Calculated properties

| crystal | space group | case | measured | method | remark | result |
|---|---|---|---|---|---|---|
| TaW | Cmmm | (100) surface, 6.5 Å film | - | vdW-DF | doubtful: it includes the strain energy of another functional's geometry | γ_surf 3.5 J/m2 |
| FeNi3 | Fm-3m | - | - | PBEsol | - | density 9.015 g cm⁻³; average nearest-neighbor distance 2.403 Å; lattice constant a 5.549 Å; mean separation ⟨d⟩ between iron and its 8 closest neighbors 2.403 Å; mean separation ⟨d⟩ between nickel and its 8 closest neighbors 2.403 Å |
| Al4Cu | Immm, No. 71 | (001) surface plane, t_film = 7.0 Å | - | LDA | doubtful: it includes the strain energy of another functional's geometry | γ_surf 1.1 J/m2 |
| α-quartz GeO2 | - | (0001) surface plane, t_film = 9.6 Å | - | HSE06@PBE | - | ionisation energy 9.7 eV |
| BiNbO8Si2 | I-4m2, No. 119 | F_O (2-fold site), 1 out of 24 | - | SevenNet-0 (machine-learned potential) | - | substitution energy -0.7 eV |
| ordered AlP0.5As0.5 | Pm, No. 6 | Te_As (site 2 of 3), 1 out of 12 | - | r²SCAN | - | lattice constant a 6.856 Å; b-axis length 3.949 Å; unit cell dimension c 9.679 Å; avg. dopant–NN distance (4 neighbors) 2.666 Å; ΔV_atom/V_atom 0.712 % |
| MgSn2SSe2 | P-3m1 | neutral Mg vacancy, 24-atom cell | - | HSE06 | - | calculated largest Eg near the Fermi energy 0.638 eV; calculated HOMO-LUMO gap 0.638 eV |
| AuCuFe2Bi2 | - | (001) film, about 8 Å thick, with P for the outermost Bi | - | PBE | - | average nearest-neighbor distance 2.696 Å; vertical height h between the lowest and highest atoms 3.851 Å; substituent–host NN distance in the slab 2.728 Å |
| LiCaSn | P-6m2 | Ni substituting for Li (3-fold site), 1 in 12 | - | PBEsol | - | average DOS within approximately ±0.4 eV of the Fermi level 0.501 states/eV per atom |
| AlGe10Si | P1 | close pair | - | GFN1-xTB (tight binding) | - | E(pair) − E(isolated defects) 0.240 eV |
| rock-salt MgSe | Fm-3m, No. 225 | (001) surface plane, t_film = 13.6 Å | - | r²SCAN | - | ionisation energy 5.5 eV |
| C2SiTi | P63mc, No. 186 | - | - | PBEsol | - | electron effective mass 0.35 m_0 |
| C2PTa | R3m, No. 160 | (11-20) surface plane, t_film = 6.1 Å | - | r2SCAN+SOC | - | EA 3.8 eV |
| 2H-Te2W | - | ultrathin sheet, 3 layers thick | - | HSE06 | - | calculated direct gap Eg,dir 1.509 eV |
| Al2Ga4N3P3 | P3m1, No. 156 | neutral V_P (site 2 of 3), calculated in a cell of 36 atoms | - | PBEsol | doubtful | net spin magnetic moment per cell 0.123 μB; maximum site-projected spin moment 0.017 μB |
| wurtzite Si0.5Ge0.5 | - | (11-20) surface plane, 7.8 Å layer with hydrogen surface passivation | - | HSE06@PBE | - | calculated direct gap Eg,dir 2.844 eV |
| ordered NiGe0.5Si0.5 | Pmn21, No. 31 | (100) surface plane, t_film = 5.0 Å | - | LDA | - | WF 4.6 eV |
| rutile-type O2Rh | - | - | a = 4.489, c = 3.09 Å (rutile), density 7.2 g/cm³ | PBEsol | - | lattice constant a 4.476 Å; unit cell dimension c 3.086 Å; density 7.246 g cm⁻³; average nearest-neighbor distance 1.944 Å; minimum distance between any two atoms 1.944 Å |
| NbWS4 | Cm | sheet, 2 layers | - | LDA | - | average DOS within approximately ±0.2 eV of the Fermi level 0.451 states/eV per atom |
| NZr | - | (10-10)-oriented film, about 8 Å thick, with hafnium in place of the outermost zirconium | - | vdW-DF-C09 | - | WF 3.2 eV |
| antifluorite Li2Se | - | (110) surface plane, t_film = 17.0 Å | - | HSE06@PBE | - | EA 1.9 eV |
| Cd2Be2S3Te | P3m1 | (11-20) surface, 3.9 Å film | - | PBE | - | EA 3.3 eV |
| rutile VO2 | P42/mnm | - | volume 9.77 Å³/atom (diffraction) | PBE | - | average volume per atom 10 Å³/atom |
| GeSi2C2Sn | Cm | (010) surface, 5.2 Å film | - | r²SCAN | doubtful: it includes the strain energy of another functional's geometry | γ_surf 1.5 J/m2 |